Simulation summary

According to PBE0@PBE, In3GaSe4 (space group P3m1, trigonal) (uniaxial [11-20] strain of -1.6%) has a calculated band gap of 1.81 eV. At the BEEF-vdW level, ZnSnSb2 (space group I-42d, tetragonal) (uniaxial [100] strain of -1.5%) shows a calculated band gap of 0.00 eV. Experimentally, unstrained ZnSnSb2 (chalcopyrite, I-42d) has a band gap of 0.4 eV (298 K). According to SG4, Pb2Cd2SnSe5 (space group P1, triclinic) has a calculated band gap of 0.25 eV. According to r²SCAN, In3Ga2As3Sb2 (space group I-4m2) (-1.6% uniaxial strain along [100]) has a calculated band gap of 0.00 eV. At the HSE06 level, RuC4O4 (space group Ibam, orthorhombic) shows a calculated band gap of 3.04 eV. According to HSE06+D3(BJ), C5H6O2 (space group P2_1/c, monoclinic) (at p = 4.5 GPa) has a calculated band gap of 3.79 eV. According to GW (G0W0@HSE06), ScNbO4 (space group P-4m2, tetragonal) (lattice fixed to that of YNbO4) has a calculated band gap of 3.41 eV. Experimentally, ScNbO4 (P2/c) has an optical gap of 4.8 eV (from a fit with excitons, not a Tauc plot, at room temperature, by diffuse reflectance, on a powder). At the WC level, Fe3Ir (space group P6_3/mmc, hexagonal) shows a calculated band gap of 0.00 eV. According to HSE12s, CaTiIrAl (space group P4/nmm) has a calculated band gap of 0.00 eV. According to HSE06, SrPbO3 (space group Imma) has a calculated band gap of 1.06 eV. Experiment gives SrPbO3 (Pnma) a band gap of 1.76 eV (optical). At the PBEsol level, Mn5Ga2C3 (space group R-3m, rhombohedral) shows a calculated band gap of 0.00 eV. At the HSE06 level, Ag2Al2STe3 (space group P1, triclinic) shows a calculated band gap of 2.14 eV. At the evGW0@r²SCAN level, Bi3SbSe2Te4 (space group Pm, monoclinic) (biaxial ε∥ = -1%, (010) plane) shows a calculated band gap of 0.45 eV. According to HSE06, WPtNi2Al4 (space group R3m, rhombohedral) ([11-20] axis strained by +2.25%, remaining dimensions unchanged) has a calculated band gap of 0.00 eV. According to HSEsol, Fe2Si8As3P5 (space group P1, triclinic) (ordered P1 structure with 53% unlike-atom pairs) has a calculated band gap of 1.77 eV. At the PBEsol level, VRu2WN4 (space group P3m1, trigonal) shows a calculated band gap of 0.00 eV.